Computed values

ZrTa₃C₂ (C2/m) (fixed TiTa₃C₂ cell) was studied in SCAN, where its calculated band gap equals 0.00 eV.
TiNi₆Ga (P4/mmm) was studied in PBEsol+DMFT, where its calculated band gap equals 0.00 eV.
Gd₂B₃C₂ (Cmmm) (+1.5% strain applied along the [001] axis) was studied in HSEsol, where its calculated band gap equals 0.00 eV.
Within HSE06, Ba3SrPb2O6 (P-3m1) is found to have a calculated band gap of 3.34 eV.
Experiment gives SiC (8-layer polytype, P63mc) a band gap of 2.8 eV (optical). 51R-carborundum was studied in rSCAN, where its calculated band gap equals 2.39 eV.
Within HSE06, Ca₃Hf₂S₇ (I4/mmm) is found to have a calculated band gap of 1.04 eV.
Within LDA, Co₃Al₂ (P4/mmm) ((001) in-plane biaxial strain of +0.5%) is found to have a calculated band gap of 0.00 eV.
Within LDA, Nb3Cr5 (Im-3m) is found to have a calculated band gap of 0.00 eV.